First-principles data

compound & symmetry & case & functional & remark & result & experiment \\
\hline
cubic Cu$_3$Ge (copper germanide) & Pm-3m & [001], [110] shear strain component = +0.75% & DFT-PBEsol & - & DOS within ~0.2 eV of E$_F$ 0.310 states/eV per atom; average electron speed at the Fermi level 9.816 10⁵ m/s; energy difference ΔE with respect to the unstrained lattice 0.176 meV per atom; shearing stress 0.540 GPa & - \\
BiIrF6 & R-3 & - & MACE-MPA-0 (machine-learned potential) & - & min. optical phonon freq. at Γ (imag. as negative) 107.9 cm-1 & - \\
cubic Rh$_2$TiGe (rhodium titanium germanide) & Fm-3m & - & RPA@r2SCAN & - & ΔE$_f$ -0.68 eV atom⁻¹ & - \\
ZrTi2Pt3Si3 & P3m1 & -1% biaxial strain in the (0001) plane & M08-SO & - & computed band gap E$_g$ 3.75 eV & - \\
tetragonal LuSc$_2$ZnN (lutetium scandium zinc nitride) & P4/mmm & - & PBEsol+U+D3(BJ) & without LO-TO splitting & ω$_{max}$(Γ) 497 cm-1 & - \\
tetragonal Ti$_2$RuNiP$_2$ (titanium ruthenium nickel phosphide) & I-42d & - & PBEsol+DMFT & - & largest screened d-shell local moment in the paramagnetic phase 0.064 μ_B; largest instantaneous d-shell moment m$_{inst}$ 1.564 μ_B & - \\
monoclinic Ba$_2$La$_2$O$_5$ (barium lanthanum oxide) & P2$_1$/c & - & DFT (r2SCAN) & - & strong-absorption onset (α = 10 μm⁻¹) 4.834 eV; spectral reflectance at 589 nm 13.10 %; RI at 589 nm 2.134; optical constant k at λ = 589 nm 0.000; RI at 193 nm 2.400; optical constant k at λ = 193 nm 1.193 & - \\
TiTaGaC & P-3m1 & - & PET-MAD-S 1.6 (machine-learned potential) & without LO-TO splitting & ω$_{max}$(Γ) 623 cm-1 & - \\
orthorhombic O$_4$PtSe & Cmcm & - & PBEsol+U & - & mean atomic volume 11.7 A^3/atom & - \\
monoclinic Fe-Co-Mn compound Fe$_2$CoMn$_3$ & P2/m & under an applied pressure of 12 GPa & hybrid DFT (HSE06) & - & DOS within ~0.4 eV of E$_F$ 0.462 states/eV per atom; maximum site-projected spin moment 3.328 μ_B & - \\
monoclinic NaLiMnS$_2$ (sodium lithium manganese sulfide) & Cm & - & DFT (r2SCAN) & - & length of lattice vector a 6.946 Å; cell length b 4.027 Å; c 6.763 Å; mass density 2.615 g cm⁻³; avg. NN distance r$_{NN}$ 2.481 Å; β angle of the conventional unit cell 90.13 ° & - \\
monoclinic C$_{22}$H$_8$NiO$_6$S$_{12}$ & P2$_1$/c & - & DD-RSH-CAM & - & computed E$_g$ (direct) 1.138 eV & - \\
TaMo8 & I4/mmm & +1% biaxial strain in the (100) plane & EAM (force field) & - & energy difference ΔE with respect to the unstrained lattice 4.504 meV per atom; half-trace of the in-plane stress tensor (compression negative) 4.514 GPa & - \\
trigonal ordered HfZrCSe$_{0.5}$S$_{0.5}$ & P3m1 & P3m1 ordering, 5% unlike pairs & PET-OMat-S (machine-learned potential) & - & relative energy taking the P-6m2 atomic ordering with 32% unlike-species pairs as zero 5.117 meV per atom & - \\
cubic perovskite CdF$_3$K & - & - & SevenNet-l3i5 (machine-learned potential) & - & ΔE$_f$ -2.48 eV atom⁻¹ & - \\
monoclinic HfLi$_2$S$_2$Se & C2/m & - & PET-OMAD-S (machine-learned potential) & - & ΔE$_f$ -1.40 eV atom⁻¹ & - \\
CuAuAgSn2 & P3m1 & - & PET-OMat-S (machine-learned potential) & - & mean atomic volume 21.0 A^3/atom & - \\
monoclinic Rh-Sn compound Rh$_7$Sn$_3$ & C2/m & +3% axial strain along [010] at fixed cross-section & DFT (r2SCAN) & - & avg. NN distance r$_{NN}$ 2.711 Å; smallest first-neighbour distance of tin 2.636 Å; first-shell Sn bond distance (max.) 3.277 Å & - \\
Ge4Se3Te & Pm & -0.8% uniaxial strain along [010] & optPBE-vdW & - & mean atomic volume 26.7 A^3/atom & - \\
ZrNiGe2 & P4/nmm & - & DFT-PBEsol & - & ΔE$_f$ -0.66 eV atom⁻¹ & - \\
tetragonal ordered GaP$_{0.875}$Sb$_{0.125}$ & I-42m & - & GFN1-xTB (tight binding) & - & mean atomic volume 23.2 A^3/atom & - \\
TiSi3TaC5 & P3m1 & - & LAK & - & DOS within ~0.2 eV of E$_F$ 0.275 states/eV per atom & - \\
hexagonal Nb-Pt-Pb compound NbPtPb & P-62m & - & DFT-PBEsol & - & DOS within ~0.2 eV of E$_F$ 1.001 states/eV per atom & - \\
orthorhombic Fe-Pd compound Fe$_3$Pd & Cmmm & - & SCAN & doubtful: it includes the strain energy of another functional's geometry & ΔE$_f$ -0.03 eV atom⁻¹ & - \\
tetragonal Mg-V-Co compound MgV$_4$Co$_5$ & P4/mmm & - & SevenNet-0 (machine-learned potential) & - & min. optical phonon freq. at Γ (imag. as negative) 53.18 cm-1 & - \\
monoclinic ordered Hf$_{0.25}$Ti$_{0.75}$Se$_2$ & C2/m & +0.75% equibiaxial strain in (001) & DFT (r2SCAN) & - & first-shell Se bond distance (max.) 2.691 Å; strain component in the direction normal to (001) -0.534 % & - \\
trigonal CrO$_8$RbS$_2$ & P-3 & - & r2SCAN+SOC & - & magnetic moment per atom 0.25 μ_B/atom & saturation moment per atom 0.25 μB (powder, 1.8 K, magnetisation against field) \\
tetragonal Nd$_2$CuO$_4$ (neodymium copper oxide) & I4/mmm & - & DFT-PBEsol & - & ΔE$_f$ -2.66 eV atom⁻¹ & - \\
orthorhombic BrErS & Pmmn & - & HSE06+D3(BJ) & - & maximum site-projected spin moment 2.958 μ_B & - \\
monoclinic AuCl$_3$ (gold chloride) & P2$_1$/c & [001], [010] shear strain component = +4.5% & evGW@r2SCAN & - & strong-absorption onset (α = 10 μm⁻¹) 4.253 eV; spectral reflectance at 589 nm 12.12 %; RI at 589 nm 2.068; optical constant k at λ = 589 nm 0.000; RI at 193 nm 2.846; optical constant k at λ = 193 nm 0.920 & - \\
tetragonal UNi$_2$P$_2$ (uranium nickel phosphide) & P4/nmm & - & DFT-PBEsol & - & elastic stiffness coefficient c$_{44}$ 52.11 GPa; maximum site-projected spin moment 1.679 μ_B; Voigt-Reuss-Hill Poisson ratio ν$_{VRH}$ 0.370; longitudinal acoustic velocity (polycrystalline average) 5.072 km s⁻¹; transverse elastic wave velocity in the polycrystal 2.307 km s⁻¹; θ$_D$^el 322.7 K & - \\
InGa2AlSb4 & Aem2 & - & DFT (LDA) & - & ΔE$_f$ -0.12 eV atom⁻¹ & - \\